Q: What does MACE-MPA-0 (machine-learned potential) give for Co2AgAu (space group P-6m2) (+2.25% uniaxial strain along [1-100])?
A: The volume is 14.9 Å³/atom.

Q: What does PBE give for Hf2GeO6 (space group P-3m1)?
A: The hole mass (harmonic mean over directions) is 0.970 m_e.

Q: What does LDA give for CsK2 (space group P63/mmc) (-3% (0001) biaxial strain, out-of-plane dimension fixed)?
A: The density of states within about 0.4 eV of the Fermi level is 0.821 states/eV per atom and the mean in-plane stress, positive in tension is -0.323 GPa.

Q: What does PBEsol give for MnFe2Ni9 (space group P-3m1) (ε_[1-100] = +1.5%, uniaxial)?
A: The volume is 10.8 Å³/atom.

Task: estimate the B3LYP+D3(BJ) result for HfGeTi2O8 (space group Pmm2) (lattice parameters set to HfZrTi2O8 values).
Answer: calculated smallest direct gap 2.988 eV

Task: estimate the PBE result for Ta3O2 (space group Aem2).
Answer: density of states within about 0.4 eV of the Fermi level 0.178 states/eV per atom

Q: What does LDA give for tetragonal Bi2Pd?
A: The density of states within about 0.2 eV of the Fermi level is 0.395 states/eV per atom and the mean Fermi velocity is 8.951 10⁵ m/s.

Task: estimate the PBE result for YNi2P2 (space group I4/mmm) (remark: doubtful: it includes the strain energy of another functional's geometry).
Answer: formation energy -1.03 eV/atom

Task: estimate the PBEsol result for Sr5Re5Si6 (space group Cm).
Answer: calculated band gap 0.00 eV

Q: What does LDA give for In3Ga (space group Cmmm)?
A: The lowest optical phonon at the zone centre (negative if imaginary) is 20.69 cm⁻¹.

Q: What does MACE-MPA-0+D3(BJ) (machine-learned potential) give for InAl2N3 (space group P3m1)?
A: The formation energy is -0.96 eV/atom.

Task: estimate the PBE result for cubic BaSnO3 (space group Pm-3m) (remark: doubtful).
Answer: mean electronic relative permittivity 5.473 and long-wavelength refractive index (mean over directions) 2.340
Measurements on it find an electronic permittivity of 4.3 (cubic perovskite, single crystal, 300 K, spectroscopic ellipsometry) and a refractive index of 2.35 (cubic perovskite, single crystal, at 355 nm).

Task: estimate the PBEsol result for Ta3WMo3 (space group R3m) (-1.5% isotropic strain within the (0001) plane).
Answer: strain normal to the (0001) plane 1.776 %

Q: What does SevenNet-l3i5 (machine-learned potential) give for Ca2In2O5 (space group I4/mmm)?
A: The lowest optical phonon at the zone centre (negative if imaginary) is -279.8 cm⁻¹.

Q: What does LDA give for Sr2NbTiO6 (space group P4/mmm) (+1.5% isotropic strain within the (100) plane)?
A: The density of states within about 0.2 eV of the Fermi level is 0.189 states/eV per atom, the energy relative to the unstrained cell is 6.890 meV/atom and the mean in-plane stress, positive in tension is 6.154 GPa.

Q: What does AM05 give for a sheet of VReS4 (+2% biaxial strain in its plane)?
A: The calculated band gap is 0.94 eV.

Task: estimate the r²SCAN result for a two-dimensional structure of ordered InSe0.5S0.5 (remark: doubtful).
Answer: electron affinity 3.64 eV

Task: estimate the HSE06 result for YLuO3 (space group P3m1) (+3.6% isotropic strain within the (0001) plane).
Answer: calculated smallest direct gap 5.665 eV

Task: estimate the SevenNet-0 (machine-learned potential) result for LiRuIn2 (space group Fm-3m) (+4.5% biaxial strain in the (110) plane, other dimensions held) (remark: without LO-TO splitting).
Answer: highest zone-center phonon frequency 233 cm-1

Q: What does rVV10 give for Cd3Sn2MgSe6 (space group P4mm)?
A: The density is 5.190 g/cm³, the mean distance to the nearest neighbour is 2.794 Å, the lattice constant a is 5.298 Å, the lattice constant c is 12.23 Å and the mean distance from the Se site to its 4 nearest neighbours is 2.803 Å.

Q: What does RPBE give for SbAlPAs (space group P3m1) (remark: doubtful: it relaxed to a cell whose proportions differ from the given one's by over 8%)?
A: The calculated band gap is 0.69 eV.

Task: estimate the revPBE result for ScGaN2O8 (space group P-4).
Answer: volume 13.3 Å³/atom

Task: estimate the rev-vdW-DF2 result for FeSe (iron selenide) (space group Cmme) (+0.5% isotropic strain within the (001) plane).
Answer: net magnetic moment 0.00 μB/atom

Q: What does HSE06@PBE give for tetragonal zirconia (ε_[110] = +1%, uniaxial)?
A: The calculated smallest direct gap is 6.111 eV.
As measured, ZrO2 (tetragonal, P42/nmc) has a smallest direct gap of 5.87 eV (film, nanostructure, 5 nm layers in Al2O3 nanolaminate, Al2O3 absorption subtracted, optical transmission and reflection).

Task: estimate the PBEsol result for ordered Hf0.5Zr0.5S2 (space group Cmmm) (4 GPa) (remark: doubtful: the gap is so narrow that the bands may be crossed or inverted).
Answer: calculated band gap 0.12 eV

Task: estimate the PBE result for PdRuSi2 (space group P21/m) (+2% biaxial strain in the (001) plane).
Answer: energy relative to the unstrained cell 9.993 meV/atom and mean in-plane stress, positive in tension 5.554 GPa

Q: What does MACE-MPA-0 (machine-learned potential) give for Sn6C5Ge (space group P3m1) (remark: doubtful: it includes the strain energy of another functional's geometry)?
A: The formation energy is 0.71 eV/atom.

Q: What does PBE give for CuSbSe2 (copper antimony diselenide) (space group R3m)?
A: The formation energy is -0.01 eV/atom.
In experiments on CuSbSe2 (Pnma), the formation enthalpy is -98.49 kJ/mol (powder, 298 K, EMF).

Task: estimate the PBE result for CoWP (space group Pnma) (+2.4% isotropic strain within the (001) plane).
Answer: volume 12.6 Å³/atom

Task: estimate the PBE result for tetragonal palladium oxide (space group P42/mmc).
Answer: formation energy -0.50 eV/atom
As measured, it has a formation enthalpy of -115 kJ/mol.

Task: estimate the AM05 result for Be3La2P4 (space group P-6m2) (-0.75% isotropic strain within the (0001) plane).
Answer: volume 21.5 Å³/atom

Q: What does MACE-MPA-0 (machine-learned potential) give for Sr3Ru2O7 (bilayer strontium ruthenate) (space group I4/mmm) (ε_[100] = -1%, uniaxial)?
A: The volume is 13.5 Å³/atom.
As measured, unstrained Sr3Ru2O7 (I4/mmm) has a volume of 12.96 Å³/atom (diffraction).